- cubic ordered In₀.₀₆₂₅Ga₀.₉₃₇₅Sb in No. 217: GGA-PBE a-axis lattice constant 12.49 Å
- Ga₂MnS₄, Cu_Mn center in a sheet, on 1 of 4 sublattice sites: GGA-PBE a-axis lattice constant 3.704 Å, height difference Δz between the highest and lowest atoms 9.179 Å, ⟨d⟩ from the doped site to its 4 NNs 2.293 Å, ΔA_atom/A_atom -1.505 %
- Mo3S4Te2 in Cm: PBE+D3(BJ) a-axis lattice constant 12.77 Å, b-axis lattice constant 3.268 Å, lattice parameter c 9.879 Å, mass per unit volume 6.391 g/cm^3, average nearest-neighbor distance 2.467 Å, lattice angle β of the conventional cell 122.2 degrees
- cubic PtTiSi in No. 216: GGA-PBE a-axis lattice constant 5.902 Å, mass per unit volume 8.758 g/cm^3, average nearest-neighbor distance 2.556 Å, closest atom–atom distance 2.556 Å
- trigonal Al₂InSb₃ in No. 156: GGA-PBE a-axis lattice constant 4.499 Å, lattice parameter c 11.02 Å
- wurtzite ZnSe in No. 186, Fe_Zn center, +2% equibiaxial strain parallel to (0001), Fe doping level 25%: GGA-PBE a-axis lattice constant 4.131 Å, lattice parameter c 6.557 Å, ⟨d⟩ from the doped site to its 4 NNs 2.491 Å, relative change in volume per atom -0.343 %
- triclinic Mo₂WNbS₈ in No. 1, As_S center (site 5 of 8), on 1 of 24 sublattice sites: r²SCAN+D3(BJ) a-axis lattice constant 3.229 Å, b-axis lattice constant 7.063 Å, lattice parameter c 9.571 Å, ⟨d⟩ from the doped site to its 3 NNs 2.530 Å, relative change in volume per atom -0.186 %
- orthorhombic Al₈MoTi₃ in No. 44: r2SCAN meta-GGA a-axis lattice constant 3.911 Å, b-axis lattice constant 3.934 Å, lattice parameter c 24.15 Å
- γ-Ni, Cu_Ni center, on 1 of 27 sublattice sites: DFT-LDA a-axis lattice constant 3.428 Å, ⟨d⟩ from the doped site to its 12 NNs 2.432 Å, relative change in volume per atom 0.278 %
- tetragonal PbSnGe₂ in No. 115: GGA-PBE a-axis lattice constant 4.478 Å, lattice parameter c 6.341 Å
- trigonal GaIn₃TeSe₃ in No. 156, Si_In center (next to 1 In and 3 Se), x_Si = 16.7%: r²SCAN+D3(BJ) a-axis lattice constant 4.031 Å, lattice parameter c 16.62 Å, ⟨d⟩ from the doped site to its 4 NNs 2.494 Å, relative change in volume per atom -1.939 %
- tetragonal Ca₂Rb₂AsSb in No. 99, at a (001) biaxial strain of +1.5%: GGA-PBEsol a-axis lattice constant 5.292 Å, lattice parameter c 8.050 Å
- paraelectric SbSI, Si_Sb center, on 1 of 8 sublattice sites: r²SCAN+D3(BJ) a-axis lattice constant 8.660 Å, b-axis lattice constant 4.059 Å, lattice parameter c 10.29 Å, ⟨d⟩ from the doped site to its 3 NNs 2.186 Å, relative change in volume per atom 0.063 %
- orthorhombic ZrSrO₃ in No. 62, Pb_Sr center, on 1 of 8 sublattice sites: GGA-PBEsol a-axis lattice constant 5.816 Å, b-axis lattice constant 8.170 Å, lattice parameter c 5.765 Å, ⟨d⟩ from the doped site to its 8 NNs 2.755 Å, relative change in volume per atom 0.219 %
- cubic Ni₄TaTi in No. 216: GGA-PBE a-axis lattice constant 6.739 Å
- h-GaTe: PBE+D3(BJ) a-axis lattice constant 4.072 Å, lattice parameter c 16.69 Å, mass per unit volume 5.470 g/cm^3, average nearest-neighbor distance 2.563 Å, average interlayer spacing 8.343 Å [experimental value: a = 4.06, c = 16.96 Å (GaS type); GaTe (monoclinic, C2/m): density 5.44 g/cm³]
- rhombohedral Sn₄As₃ in No. 166, Cd_Sn center (3-fold site), on 1 of 16 sublattice sites: GGA-PBE a-axis lattice constant 4.126 Å, lattice parameter c 36.84 Å, ⟨d⟩ from the doped site to its 3 NNs 2.824 Å, relative change in volume per atom -1.028 %
- fcc Pt, Au_Pt center, on 1 of 27 sublattice sites: GGA-PBEsol a-axis lattice constant 3.922 Å, ⟨d⟩ from the doped site to its 12 NNs 2.782 Å, relative change in volume per atom 0.438 %
- Fe7Co in Im-3m, Zn substituting for Fe (next to 8 Fe), 7.14% Zn: GGA-PBEsol a-axis lattice constant 5.622 Å, ⟨d⟩ from the doped site to its 8 NNs 2.459 Å, relative change in volume per atom 1.309 %
- rhombohedral ordered GaTe₀.₅Se₀.₅ in No. 160, As_Se center, 25% As-doped, at a (0001) biaxial strain of -0.5% (ordered structure's axes): PBE+D3(BJ) a-axis lattice constant 3.919 Å, lattice parameter c 23.64 Å, ⟨d⟩ from the doped site to its 3 NNs 2.455 Å, relative change in volume per atom -3.065 %
- orthorhombic ordered Ge₀.₅Si₀.₅O₂ in No. 20: GGA-PBE a-axis lattice constant 7.164 Å, b-axis lattice constant 7.169 Å, lattice parameter c 7.110 Å, mass per unit volume 2.996 g/cm^3, average nearest-neighbor distance 1.667 Å, closest atom–atom distance 1.645 Å
- monoclinic PtSn₂VS₈ in No. 3, two-dimensional structure, 1L nanosheet: PBE+D3(BJ) a-axis lattice constant 6.181 Å, b-axis lattice constant 7.124 Å
- Ag2Ta2S3Te3 in Amm2, Cd substituting for Ag, 1 in 6: GGA-PBE a-axis lattice constant 8.436 Å, b-axis lattice constant 3.587 Å, lattice parameter c 15.02 Å, ⟨d⟩ from the doped site to its 2 NNs 2.671 Å, relative change in volume per atom 0.813 %
- orthorhombic GeS: rev-vdW-DF2 a-axis lattice constant 10.57 Å, b-axis lattice constant 3.684 Å, lattice parameter c 4.279 Å, mass per unit volume 4.174 g/cm^3, average nearest-neighbor distance 2.460 Å, average interlayer spacing 5.284 Å [experimental value: a = 10.494, b = 3.642, c = 4.305 Å (orthorhombic layered, single crystal, 300 K, single-crystal XRD, on the paper's own axes), density 4.24 g/cm³ (single crystal, 298 K)]
- trigonal GeSSe in No. 156: PBE+D3(BJ) a-axis lattice constant 3.511 Å, lattice parameter c 5.840 Å, mass per unit volume 4.891 g/cm^3, average nearest-neighbor distance 2.481 Å, average distance between Ge and its 6 nearest neighbours 2.494 Å [experimental value: GeSSe (β): density 3.6 g/cm³ (after shock compression)]
- orthorhombic Sc₅YN₆ in No. 47, Ti_Sc center (site 2 of 3), on 1 of 10 sublattice sites: r2SCAN meta-GGA a-axis lattice constant 3.204 Å, b-axis lattice constant 4.572 Å, lattice parameter c 9.659 Å, ⟨d⟩ from the doped site to its 6 NNs 2.176 Å, relative change in volume per atom -1.912 %
- tetragonal PtSrGe₃ in No. 107: GGA-PBEsol a-axis lattice constant 4.486 Å, lattice parameter c 10.08 Å [experimental value: a = 4.486, c = 10.136 Å (X-ray powder diffraction)]
- B3 AlAs: r2SCAN meta-GGA a-axis lattice constant 5.683 Å, mass per unit volume 3.687 g/cm^3, average nearest-neighbor distance 2.461 Å, average distance between As and its 4 nearest neighbours 2.461 Å [experimental value: a = 5.66 Å (zincblende, 291 K), density 3.717 g/cm³ (zincblende, 300 K)]
- ZrCo2 in Fd-3m: GGA-PBEsol a-axis lattice constant 6.798 Å [experimental value: a = 6.929 Å (C15)]
- Bi, (11-20) film, about 9 Å thick: GGA-PBE a-axis lattice constant 4.827 Å, b-axis lattice constant 7.936 Å, average nearest-neighbor distance 3.065 Å, height difference Δz between the highest and lowest atoms 6.702 Å
- fluorite-type CoSi2 in Fm-3m: GGA-PBEsol a-axis lattice constant 5.313 Å, mass per unit volume 5.099 g/cm^3, average nearest-neighbor distance 2.300 Å, closest atom–atom distance 2.300 Å [experimental value: a = 5.37 Å (CaF2 type), density 4.95 g/cm³ (cubic)]
- Mg3SeTe2 in Imm2, Al substituting for Mg (next to 1 Se and 3 Te), 1 in 15: GGA-PBEsol a-axis lattice constant 4.419 Å, b-axis lattice constant 13.33 Å, lattice parameter c 6.233 Å, ⟨d⟩ from the doped site to its 4 NNs 2.612 Å, relative change in volume per atom -0.657 %